Computed values

| compound | space group | system | method | remark | result | measured |
|---|---|---|---|---|---|---|
| (11-20)-oriented SiC surface | P-6m2 | 10.8 Å thick | PBEsol | - | ionization energy 5.08 eV | SiC (cubic, F-43m): ionisation energy 7 eV (photoemission threshold) |
| SnVSe4 | P2/m | - | PBE+D3(BJ) | - | magnetic moment 0.13 μB per atom | - |
| GaInSeTe | P3m1 | antimony dopant on a tellurium site (next to 3 Ga), sublattice concentration 1/8 | PBE+D3(BJ) | doubtful | substitution energy 1.14 eV | - |
| ReO3-type WO3 | - | - | PBEsol | - | lattice constant a 3.794 Å | a = 3.772 Å (powder) |
| ThNi2Ge2 | I4/mmm | under +0.75% of biaxial strain in the (001) plane (on the ordered crystal's own axes) | PBEsol | - | lattice constant a 4.165 Å; lattice constant c 9.523 Å | unstrained ThNi2Ge2 (ThCr2Si2 type, I4/mmm): a = 4.161, c = 9.677 Å |
| (100)-oriented ZnMg4S5 surface | C2/m | 5.3 Å thick | PBE | - | electron affinity 3.52 eV | - |
| (010)-oriented NbTiSi2 surface | Immm | 4.5 Å thick | SevenNet-l3i5 (machine-learned potential) | - | surface energy 1.24 J/m² | - |
| MoO3-II | P21/m | fluorine dopant on an oxygen site (site 2 of 3), sublattice concentration 1/24 | r²SCAN+rVV10 | doubtful: the moment doesn't fit the electron count, so bands are partly filled on this k-mesh | net spin moment of the cell 0.556 μB; largest spin moment on one atom 0.062 μB | - |
| (010)-oriented GeSiO4 surface | P21/c | 4.4 Å thick | PBE | - | electron affinity 5.56 eV | - |
| NbWCN | P3m1 | (11-20) surface, 7.4 Å film | PET-MAD-S 1.6 (machine-learned potential) | - | surface energy 3.30 J/m² | - |
| NiAgCu2 | I-4m2 | (100) surface, 5.5 Å film | r2SCAN | - | work function 4.63 eV | - |
| SnPt3S2Se6 | P3m1 | P substituting for Se (site 6 of 6), 1 in 24 | r²SCAN+D3(BJ) | - | substitution energy 0.55 eV | - |
| (11-20)-oriented In2PAs surface | P3m1 | 6.4 Å thick | PBE | - | surface energy 0.48 J/m² | - |
| Ga2In2Se3Te | Pm | two-dimensional (2D) nanosheet, number of layers: 1 | HSE06@PBE | doubtful | electron affinity 3.87 eV | - |
| InAlO3 | R3c | - | vdW-DF-cx | doubtful | hole mass (harmonic mean over directions) 2.804 m_e | - |
| TiGe2O6 | C2 | - | rigid-ion Morse (force field) | - | volume 17.6 Å³ per atom | - |
| ScGaAl2As4 | I4/mmm | C substituting for As (next to 2 Al, 2 Ga and 2 Sc), 1 in 16 | MACE-MPA-0 (machine-learned potential) | - | substitution energy 1.81 eV | - |
| TiHf3C2N2 | R3m | - | AM05 | doubtful: it includes the strain energy of another functional's geometry | formation energy -1.55 eV per atom | - |
| PbSnAg5O6 | P312 | neutral lead interstitial, 26-site supercell | r²SCAN+rVV10 | - | density of states within about 0.4 eV of the Fermi level 0.117 states/eV per atom | - |
| CdTeMoO6 | P-421m | two-dimensional (2D) nanosheet, number of layers: 1 | rev-vdW-DF2 | - | cleavage energy 0.45 J/m² | - |
| rutile (TiO2) | - | (100)-oriented surface, 11.5 Å thick | rSCAN | - | electron affinity 5.61 eV | TiO2 (rutile, P42/mnm): electron affinity 3.9 eV (approximate) |
| C11b Cr2Al | I4/mmm | (110) surface, 10.3 Å film | LDA | doubtful | work function 5.10 eV | - |
| SnZnCa2 | Amm2 | - | PBE | - | density of states within about 0.2 eV of the Fermi level 0.607 states/eV per atom; mean Fermi velocity 4.349 10⁵ m/s | - |
| beta-Ga2O3 | C2/m | (110) surface, 12.0 Å film | PBE | doubtful: the cells may differ in a second way, such as a distortion that only some of them made, so their differences needn't come from the stated change | electron affinity 4.99 eV | Ga2O3 (C2/m): electron affinity 4 eV (approximate) |
| CdZnTe2 | P-4m2 | - | PBEsol | - | volume 31.0 Å³ per atom | - |
| (100)-oriented Ca2Sr2SiGe surface | Pmn21 | 4.9 Å thick | PET-OMAD-S+D3(BJ) (machine-learned potential) | - | surface energy 0.81 J/m² | - |
| BiNbLi2O6 | R-3 | - | PBE | - | bulk modulus 119 GPa | - |
| (10-10)-oriented AlNiY surface | P-62m | 18.1 Å thick | WC | - | work function 2.47 eV | - |
| PtRu | P4/mmm | - | PBEsol | - | volume 14.1 Å³ per atom | - |
| (11-20)-oriented W2TaN3 surface | P-6m2 | 8.7 Å thick | PBE | - | calculated band gap 0.00 eV | - |
| ScCu3In2O6 | C2/m | (010) surface, 4.9 Å film | PBE+U | - | ionization energy 4.58 eV | - |
| Si3GeSn2 | Imm2 | (100) surface, 8.2 Å film, hydrogen-capped | LDA | - | electron affinity 3.72 eV | - |